First-principles data

Measurements on C12H6N18ORb2 (C2/c) find a volume of 13.28 Å³/atom (diffraction). With r2SCAN+rVV10, we obtain for monoclinic C₁₂H₆N₁₈ORb₂ (C2/c) an average volume per atom of 12.8 Å³ per atom. With DFT-r2SCAN, we obtain for rhombohedral CaSi(BO₃)₂ (R3̄) an average volume per atom of 9.4 Å³ per atom. Calculations on Ba2La2Cu2Fe2O11 (P4mm) with r2SCAN+U yield an average volume per atom of 12.8 Å³ per atom. With DFT-r2SCAN, we obtain for monoclinic Tl₃Al₇S₁₂ (P2₁) an average volume per atom of 24.8 Å³ per atom. Calculations on orthorhombic LiBaCeSe₃ (Cmcm) with r2SCAN+rVV10 yield an average volume per atom of 28.0 Å³ per atom. Calculations on La2SeS (P4/mmm) with r2SCAN+rVV10 yield an average volume per atom of 26.7 Å³ per atom. With r2SCAN+rVV10, we obtain for monoclinic SbI₂Br₃Cl₆ (C2/m) an average volume per atom of 32.4 Å³ per atom. With DFT-r2SCAN, we obtain for cubic ZrPtPb (F4̄3m) an average volume per atom of 22.5 Å³ per atom. With DFT-r2SCAN, we obtain for orthorhombic Mo₂Pd₃Pt (Pmm2) an average volume per atom of 14.9 Å³ per atom. With r2SCAN+rVV10, we obtain for Y4SnSb2 (I-42d) an average volume per atom of 27.9 Å³ per atom. Measurements on Fe (Im-3m) find a volume of 11.64 Å³/atom (10 K, diffraction). With DFT-r2SCAN, we obtain for ω-Fe an average volume per atom of 12.3 Å³ per atom. Calculations on monoclinic Ca₃Sc₂NpN₆ (C2/m) with DFT-r2SCAN yield an average volume per atom of 13.4 Å³ per atom. Calculations on orthorhombic Pd₂MnSi (Cmcm) with DFT-r2SCAN yield an average volume per atom of 14.6 Å³ per atom. Calculations on triclinic Y₄(Te₄O₁₀)(SO₄)₄ (P1̄) with DFT-r2SCAN yield an average volume per atom of 15.1 Å³ per atom. With r2SCAN+U, we obtain for orthorhombic EuUO₃ (Pnma) an average volume per atom of 15.9 Å³ per atom. Calculations on trigonal Rb₂Sn₂BiAs (P3m1) with r2SCAN+rVV10 yield an average volume per atom of 36.5 Å³ per atom. With DFT-r2SCAN, we obtain for tetragonal LaPtSi₃ (I4mm) an average volume per atom of 18.4 Å³ per atom. Calculations on tetragonal Zr₂Pd₂AlBi (I4̄2d) with DFT-r2SCAN yield an average volume per atom of 21.2 Å³ per atom. With DFT-r2SCAN, we obtain for La2Ir3AgSn4 (P-4m2) an average volume per atom of 22.6 Å³ per atom. With r2SCAN+U, we obtain for triclinic BaTaV₂O₈ (P1) an average volume per atom of 16.3 Å³ per atom. With DFT-r2SCAN, we obtain for tetragonal Ca₄PbSn (P4/mmm) an average volume per atom of 36.1 Å³ per atom. Calculations on Er4Sb3 (I-43d) with r2SCAN+rVV10 yield an average volume per atom of 26.3 Å³ per atom. Calculations on K5Pr4Si4O16F (I-4) with DFT-r2SCAN yield an average volume per atom of 14.2 Å³ per atom. Calculations on cubic CaYCuAg (F4̄3m) with DFT-r2SCAN yield an average volume per atom of 22.6 Å³ per atom.